Simulation summary

Calculations on Pt3Te4Se2 (#146) with rev-vdW-DF2 yield a cell volume per atom of 23.6 Å3/atom.
With PBEsol, we obtain for V6N2O (P-31m) (remark: without LO-TO splitting) a maximum zone-center phonon frequency (no LO-TO splitting) of 673 1/cm.
With PBEsol, we obtain for titanium trialuminide (TiAl3) (#47) a compression modulus of 104 GPa. When TiAl3 (I4/mmm) is measured, the bulk modulus is 97 GPa (ultrasonic pulse echo).
With PBEsol, we obtain for Rh2Ni3 (#139) (remark: without LO-TO splitting) a maximum zone-center phonon frequency (no LO-TO splitting) of 271 1/cm.
Calculations on Ti2Pt2NiCuAl2 (#115) (at 2.5 GPa) with PBEsol yield a lowest optical phonon frequency at Γ (imaginary shown as negative) of 18.80 1/cm.
Calculations on CsClBr6 (#166) with PBEsol+D3(BJ) yield a ⟨ε∞⟩ of 4.859 and a direction-averaged n(0) of 2.204.
With rVV10, we obtain for TiMoS2Te2 (#156) a DOS within ~0.2 eV of EF of 0.410 states/eV per atom, a GH of 19.33 GPa, a Hill Young's modulus EH of 50.32 GPa, an elastic stiffness constant C11 of 115.8 GPa, an elastic stiffness constant C12 of 40.87 GPa and an elastic stiffness constant C13 of 16.54 GPa.
With LAK, we obtain for CrMnAl (#107) a cell volume per atom of 12.1 Å3/atom.
Calculations on CsH2I (Pmmn) with evGW@r2SCAN yield a theoretical bandgap of 7.92 eV.
With r2SCAN+D3(BJ)-ATM, we obtain for InGa3P2Sb2 (#156) a DOS within ~0.2 eV of EF of 0.029 states/eV per atom.
Calculations on Be2ZnHgS4 (#111) (+0.5% biaxial strain in the (001) plane) with PET-OMAD-S (machine-learned potential) yield a lowest optical phonon frequency at Γ (imaginary shown as negative) of 68.52 1/cm.
Calculations on Si4Ge3Sn (#160) with PBEsol (remark: without LO-TO splitting) yield a maximum zone-center phonon frequency (no LO-TO splitting) of 458 1/cm.
Calculations on Pd2AuIn (#123) with optPBE-vdW (remark: without LO-TO splitting) yield a maximum zone-center phonon frequency (no LO-TO splitting) of 168 1/cm.
Calculations on In5P4Sb (#44) (-3.6% biaxial strain in the (100) plane, other dimensions held) with PBEsol yield a total energy per atom referenced to zero strain of 33.61 meV per atom and a mean in-plane stress σ∥ (positive = tensile) of -5.975 GPa.
With PBEsol, we obtain for Sn3P4 (P-43m) a compression modulus of 43 GPa.
With LDA (VWN), we obtain for NiCu3In2 (#164) (+2.4% biaxial strain in the (10-10) plane) a theoretical bandgap of 0.00 eV.
With r2SCAN, we obtain for Ru2Ni3Ag (#123) a cell volume per atom of 12.6 Å3/atom.
With PBEsol, we obtain for MoAuSe4 (#10) a DOS within ~0.4 eV of EF of 0.481 states/eV per atom, a GH of 24.84 GPa, a Hill Young's modulus EH of 60.79 GPa, a largest normal-mode wavenumber at the simulation cell's Brillouin-zone center of 269.4 1/cm, a Poisson's ratio νH in the Hill approximation of 0.223 and a longitudinal acoustic velocity (polycrystalline average) of 3.026 km/s.
With r2SCAN, we obtain for Ca2Au2PSb (#156) a formation enthalpy of -0.91 eV atom⁻¹.
Calculations on ZrNbAs (I4/mmm) (-1.6% biaxial strain in the (001) plane) with PET-OMAD-S (machine-learned potential) yield a total energy per atom referenced to zero strain of 7.068 meV per atom and a mean in-plane stress σ∥ (positive = tensile) of -4.241 GPa.
With r2SCAN, we obtain for Ba2Mg2SeS3 (#25) a lowest optical phonon frequency at Γ (imaginary shown as negative) of 49.28 1/cm, a ⟨ε∞⟩ of 4.716 and a direction-averaged n(0) of 2.172.
Calculations on ScAs3Te6 (#160) with r2SCAN+D3(BJ) yield a density of 6.060 g/cm³, a mean nearest-neighbour distance of 2.850 angstrom, an a of 4.058 angstrom, a lattice parameter c of 59.68 angstrom and an average first-shell bond length around the Te site of 2.909 angstrom.
Calculations on SiTe (Cmc21) (-3% biaxial strain in the (010) plane) with r2SCAN+D3(BJ) yield a cell volume per atom of 27.6 Å3/atom.
With mBEEF, we obtain for SrPdSi3 (#107) a cell volume per atom of 18.4 Å3/atom.